Simulation summary

In experiments on Cu3SbS4 (I-42m), the volume is 19.55 Å³/atom (diffraction). Cu3SbS4 (space group Amm2) (Ima2 order) was studied in SevenNet-l3i5 (machine-learned potential) (remark: doubtful: a label or description may not fit the structure that was computed), where its volume per atom equals 19.3 Å^3/atom.

V<sub>2</sub>Se<sub>5</sub> (space group P2<sub>1</sub>/m, No. 11) was studied in r²SCAN+D3(BJ), where its volume per atom equals 23.0 Å^3/atom.

Sc<sub>8</sub>C<sub>2</sub>N<sub>2</sub>Se<sub>3</sub>S (space group C2/m, No. 12) (-1.5% (001) biaxial strain) was studied in PBEsol, where its volume per atom equals 14.8 Å^3/atom.

Within r²SCAN, Sc4RuNi (space group I422) (at 4 GPa) is found to have a volume per atom of 18.6 Å^3/atom.

Experiment gives TiSi2 (Fddd) at ambient pressure a volume of 14.14 Å³/atom (diffraction). C40 titanium disilicide (space group P6<sub>2</sub>22, No. 180) (under 1.5 GPa pressure) was studied in r²SCAN, where its volume per atom equals 13.8 Å^3/atom.

Within r²SCAN, Ti<sub>3</sub>MoC<sub>3</sub>N (space group R3m, No. 160) (-0.75% (10-10) biaxial strain) is found to have a volume per atom of 9.9 Å^3/atom.

ordered Si<sub>0.5</sub>Sn<sub>0.5</sub> (space group P6<sub>3</sub>mc, No. 186) was studied in MACE-MPA-0 (machine-learned potential), where its volume per atom equals 27.4 Å^3/atom.

Within MACE-MPA-0 (machine-learned potential), Zr<sub>2</sub>TaVGe<sub>2</sub> (space group Immm, No. 71) is found to have a volume per atom of 17.9 Å^3/atom.